Computed values

hexagonal Ru3Cu (space group P-6m2) / r2SCAN (remark: doubtful: it includes the strain energy of another functional's geometry) / ΔE_f 0.12 eV per atom
trigonal CaMn2Se3 (space group P-3m1) / PET-OMat-S (machine-learned potential) (remark: not the ground state) / ΔE_f -0.89 eV per atom
double perovskite Sr2FeCoO6 (space group Fm-3m) / PBEsol / ΔE_f -1.98 eV per atom
four-layer hexagonal BaRuO3 / LDA (remark: doubtful: it includes the strain energy of another functional's geometry) / ΔE_f -2.17 eV per atom
cubic Co2RuSi (space group Fm-3m) / LDA / ΔE_f -0.06 eV per atom
β-Si3N4 / RPBE+D3 (remark: doubtful: it includes the strain energy of another functional's geometry) / ΔE_f -0.96 eV per atom; vs expt.: formation enthalpy -828 kJ/mol (powder, 298.15 K, fluorine combustion calorimetry)
trigonal NbW3CN3 (space group P3m1) / PBE / ΔE_f -0.49 eV per atom
orthorhombic HfZr2RuN2 (space group Amm2) / PBE (remark: doubtful: it includes the strain energy of another functional's geometry) / ΔE_f -0.90 eV per atom
CuInW2O8 (space group P2) / WC (remark: doubtful: it includes the strain energy of another functional's geometry) / ΔE_f -1.83 eV per atom
Na6CdBr8 (space group Fm-3m) / r2SCAN+D3(BJ) / ΔE_f -1.82 eV per atom
trigonal GeSc3SbSe7 (space group P3m1) / rVV10 / ΔE_f -1.10 eV per atom
Be3CdS2Se2 (space group R3m) / PET-OMat-S (machine-learned potential) / ΔE_f -0.75 eV per atom